With SevenNet-l3i5 (machine-learned potential), we obtain for tetragonal Ba$_{2}$ZrSnO$_{6}$ in P4/mmm, #123 an incompressibility of 147 GPa.
Calculations on orthorhombic Ga$_{3}$PAsSb in Imm2, #44 with revPBE (remark: doubtful: the gap is so narrow that the bands may be crossed or inverted) yield a calculated minimum vertical band gap of 0.032 eV.
Calculations on tetragonal LaScAl$_{2}$O$_{6}$ in I-42m, #121 with MACE-MPA-0+D3(BJ) (machine-learned potential) yield an average volume per atom of 10.2 Å3/atom.
With r²SCAN, we obtain for tetragonal SrPbTi$_{2}$O$_{6}$ in P4/mmm, #123 ((001)-plane biaxial strain: +0.75%) an a-axis length of 3.955 angstrom, a cell parameter along the c axis of 7.817 angstrom, a ρ$_{calc}$ of 6.608 g/cm³, a mean distance to the closest neighbouring atom of 2.126 angstrom, a d$_{min}$(Sr–first shell) of 2.755 angstrom and a longest Sr bond length in the first coordination shell of 2.797 angstrom.
With MACE-MPA-0 (machine-learned potential), we obtain for trigonal GaB$_{2}$N$_{3}$ in P3m1, #156 an average volume per atom of 7.6 Å3/atom.
Calculations on cubic FePd in Pm-3m, #221 with PET-OMat-S (machine-learned potential) (remark: not the ground state) yield an enthalpy of formation of 0.06 eV/atom.
Calculations on Zr3SiO8 in C2/m with GW (G₀W₀@PBE) yield a calculated bandgap energy of 3.98 eV.
With GGA-PBEsol, we obtain for YCuOTe in Pmm2 an average volume per atom of 20.3 Å3/atom.
Experimentally, unstrained BiOI (P4/nmm) has a band gap of 1.77 eV. With PBE+D3(BJ), we obtain for tetragonal BiOI in P4/nmm, #129 ((001)-plane biaxial strain: +1.6%) a calculated bandgap energy of 1.47 eV.
Calculations on a sheet of Mo2SSe3 (+1.5% biaxial strain in its plane) with PBE0@PBE (remark: doubtful) yield an electron affinity (EA) of 3.72 eV.
Calculations on NbWMoSi6 in Imm2 with GGA-PBE yield an enthalpy of formation of -0.43 eV/atom.
With GGA-PBE, we obtain for tetragonal HfZr$_{3}$O$_{8}$ in P-4m2, #115 (under uniaxial strain of -2.4% in the [001] direction) an average volume per atom of 11.2 Å3/atom.
Measurements on unstrained NiCl2 (R-3m) find an ordered moment of 2.11 μB (for Ni). Calculations on CdCl2-type NiCl$_{2}$ ((0001)-plane biaxial strain: -1%) with vdW-DF-C09 yield an orientationally averaged effective hole mass (harmonic average) of 1.178 m₀, a maximum site-projected spin moment of 1.417 Bohr magnetons, a strain energy per atom of 1.591 meV/atom and a mean biaxial stress (tension positive) of -1.298 GPa.
With SevenNet-l3i5 (machine-learned potential), we obtain for monoclinic ZrPtNi$_{2}$Si$_{4}$ in Pm, #6 (remark: doubtful: it relaxed to a cell whose proportions differ from the given one's by over 8%) an incompressibility of 149 GPa.
Calculations on cubic Au$_{3}$Pd in Pm-3m, #221 (cell parameters taken from Au$_{3}$Cu) with PET-OMAD-S (machine-learned potential) yield a G$_{Hill}$ of 42.50 GPa, a polycrystalline Young's modulus (Hill) of 119.5 GPa, a C$_{11}$ of 243.7 GPa, a C$_{12}$ of 194.1 GPa, a C$_{44}$ of 60.95 GPa and a ν$_{VRH}$ of 0.406.
With r²SCAN, we obtain for a 2D sheet of V$_{2}$S$_{3}$Se a maximum site-projected spin moment of 1.084 Bohr magnetons.
Calculations on tetragonal LuY$_{2}$O$_{4}$Cl in P4/mmm, #123 (P = 6 GPa) with GGA-PBE yield an a-axis length of 3.801 angstrom, a cell parameter along the c axis of 8.474 angstrom, a ρ$_{calc}$ of 6.132 g/cm³, a mean distance to the closest neighbouring atom of 2.299 angstrom, a d$_{min}$(O–first shell) of 2.125 angstrom and a longest O bond length in the first coordination shell of 2.316 angstrom.
In the lab, unstrained AlP (F-43m) shows a zone-centre TO phonon of 13.2 THz. With PET-OMAD-S (machine-learned potential), we obtain for B3 AlP ((001)-plane biaxial strain: +2.25%) (remark: without LO-TO splitting) a highest phonon wavenumber at q = 0 (without LO–TO splitting) of 422 cm⁻¹.
With LDA, we obtain for rhombohedral PbCdTe$_{2}$ in R-3m, #166 (remark: without LO-TO splitting) a highest phonon wavenumber at q = 0 (without LO–TO splitting) of 119 cm⁻¹.
Measurements on unstrained SiC (cubic, F-43m) find a smallest direct gap of 6.0 eV (300 K). Calculations on 4H-SiC ((0001)-plane biaxial strain: -1.6%) with GW (G₀W₀@PBE) yield a calculated minimum vertical band gap of 4.225 eV.
With r²SCAN, we obtain for Ag2Cl3 in R-3c an enthalpy of formation of -0.58 eV/atom.
Calculations on m-ZrO$_{2}$ ((001)-plane biaxial strain: +1.5%) with GGA-PBEsol (remark: doubtful) yield an orientationally averaged effective hole mass (harmonic average) of 2.540 m₀.
With GGA-PBE, we obtain for FeB-type YNi ((001)-plane biaxial strain: +1.6%) a calculated bandgap energy of 0.00 eV.
Calculations on α-Hg$_{2}$MoO$_{4}$ (under uniaxial strain of +1.6% in the [001] direction) with r2SCAN+rVV10 yield an a-axis length of 8.695 angstrom, a unit cell dimension b of 11.51 angstrom, a cell parameter along the c axis of 4.974 angstrom, a ρ$_{calc}$ of 8.240 g/cm³, a mean distance to the closest neighbouring atom of 1.913 angstrom and a d$_{min}$(O–first shell) of 1.748 angstrom.